DFT (r2SCAN) run on BaPtAuBi2 (P21/m), (010) surface, 9.8 Å film finished: work function = 3.66 eV
PET-OMat-S (machine-learned potential) run on ordered Si0.5Ge0.5 (Amm2, no. 38), neutral germanium vacancy (next to 1 Ge and 3 Si), biaxially strained by +1.5% in the (10-10) plane, supercell of 32 atoms, germanium-rich (remark: doubtful: the cell, or its vacuum, may be too small for this result) finished: energy of formation = 3.04 eV
BLYP run on YSc3C2S2 (P3m1) finished: computed energy of the lowest unoccupied state relative to the highest occupied state = 0.000 eV
BEEF-vdW run on NbW3S7Te (P3m1, no. 156) finished: DOS near EF (about ±0.4 eV) = 0.231 states/eV per atom
vdW-DF2 run on MnCo4Ni4, (100) film, about 11 Å thick (on the ordered crystal's own axes), with Fe for the outermost Ni finished: net magnetization = 1.52 Bohr magnetons per atom
HSE06+BSE run on Hf3S4Se2 (P31m, no. 157), 2D slab, 1-layer-thick film finished: binding energy Eb of the lowest-energy direct exciton = 0.696 eV, optical gap (lowest bright exciton) = 1.766 eV
rVV10 run on Hf2VS4Te2 (C2/m, no. 12), 2D slab, N = 2 layers (remark: doubtful) finished: DOS near EF (about ±0.2 eV) = 0.508 states/eV per atom
GW (G0W0 from r2SCAN) run on Li8TeSe3O16 (P2, no. 3) finished: computed energy gap = 4.76 eV
hybrid DFT (HSE06) run on In3PAs2 (P2_1, no. 4), tin substituting for indium (site 2 of 3), substituted fraction x = 1/12 finished: computed largest energy gap near the Fermi level = 0.337 eV, computed energy of the lowest unoccupied state relative to the highest occupied state = 0.000 eV [measured: undoped In3PAs2 (alloy, F-43m): band gap = 0.7 eV (0 K, transmission edge and photoluminescence)]
PBEsol+D3(BJ) run on Sr3Ca2Al5Sn (P-6m2, no. 187) finished: DOS near EF (about ±0.4 eV) = 0.427 states/eV per atom
DFT (LDA) run on K5PdO2I (P4/mmm, no. 123), strontium substituting for potassium (14-fold site), substituted fraction x = 1/20 (remark: doubtful: it includes the strain energy of another functional's geometry) finished: energy of substitution = -0.57 eV
DFT (LDA) run on Ge3Si (P21/m), Ga substituting for Ge (site 4 of 6), 1 in 24 (remark: doubtful: it includes the strain energy of another functional's geometry) finished: energy of substitution = 0.26 eV
r2SCAN+SOC run on Pd3AuTe8 (C2/m, no. 12), arsenic substituting for gold, substituted fraction x = 1/4 finished: DOS near EF (about ±0.4 eV) = 0.477 states/eV per atom
hybrid DFT (HSE06) run on MgPtIn (I4mm), (110) surface, 14.7 Å film (remark: doubtful: it includes the strain energy of another functional's geometry) finished: surface energy per unit area = 0.80 J m⁻²
r2SCAN+rVV10 run on ordered W0.5Mo0.5STe (Pm, no. 6) finished: formation enthalpy = -0.57 eV atom⁻¹
DFT-PBEsol run on TiV2Ta3Ge3 (Amm2, no. 38) finished: formation enthalpy = -0.41 eV atom⁻¹
DFT (r2SCAN) run on pyrochlore Y2Ir2O7, chlorine substituting for oxygen (next to 2 Ir), substituted fraction x = 1/28 finished: unit-cell edge length a = 10.24 Å, avg. dopant–NN distance (2 neighbors) = 2.199 Å, relative variation of the volume per atom = 2.515 %
DFT-PBEsol run on Ge3Se2Te(010) (P2_1/m, no. 11), 10.1-Å-thick slab finished: ⟨dNN⟩ = 2.576 Å, height difference between the highest and lowest nuclei in the film = 8.072 Å, separation of the closest pair of atoms = 2.391 Å
DFT-PBEsol run on Au8Ge (I4/mmm, no. 139) (remark: doubtful) finished: DOS near EF (about ±0.2 eV) = 0.323 states/eV per atom
DFT-PBEsol run on Cs2InCrI6(110) (Fm-3m, no. 225), 16.6-Å-thick slab (remark: not the ground state) finished: surface energy per unit area = 0.14 J m⁻²
DFT (LDA) run on Pb3CdSn2Se6 (P1), neutral Se vacancy (next to 2 Cd, 2 Pb and 2 Sn), 24-atom cell, from the pure elements (remark: doubtful: it includes the strain energy of another functional's geometry) finished: energy of formation = 2.04 eV
MS1 run on Ta2CN (P-6m2), (11-20) surface, 5.9 Å film (remark: doubtful: it includes the strain energy of another functional's geometry) finished: surface energy per unit area = 2.85 J m⁻²
PET-OMat-S (machine-learned potential) run on Hf2ZrCN2(001) (Immm, no. 71), 9.7-Å-thick slab finished: surface energy per unit area = 2.26 J m⁻²
r2SCAN+D3(BJ) run on TaMoN(010) (Cm, no. 8), 4.4-Å-thick slab finished: DOS near EF (about ±0.2 eV) = 0.463 states/eV per atom
DFT (r2SCAN) run on CsAu2F7(001) (C2/c, no. 15), 6.3-Å-thick slab finished: conduction band minimum below the vacuum level = 5.61 eV
DFT (r2SCAN) run on MgCd3S3Se (Cm) finished: CBM effective mass = 0.18 m₀
vdW-DF2 run on BaFe2F8 (C2, no. 5) finished: computed largest energy gap near the Fermi level = 1.290 eV, computed energy of the lowest unoccupied state relative to the highest occupied state = 1.290 eV
DFT (LDA) run on 1T-SiTe2 (P-3m1), Ir substituting for Si, 1 in 9 (remark: doubtful: it includes the strain energy of another functional's geometry) finished: energy of substitution = -1.37 eV
DFT (r2SCAN) run on B2 PdCu, aluminum substituting for palladium, substituted fraction x = 1/16 finished: DOS near EF (about ±0.4 eV) = 0.468 states/eV per atom
DFT (LDA) run on LuScNiGa (I4/mmm, no. 139) finished: DOS near EF (about ±0.4 eV) = 0.625 states/eV per atom
vdW-DF-cx run on ZrMoZn4 (F-43m, no. 216), neutral zinc antisite on the zirconium site, simulation box of 24 atoms finished: DOS near EF (about ±0.4 eV) = 0.724 states/eV per atom
HISS run on CdZn2Te3(010) (Imm2, no. 44), 19.7-Å-thick slab finished: computed energy gap = 2.45 eV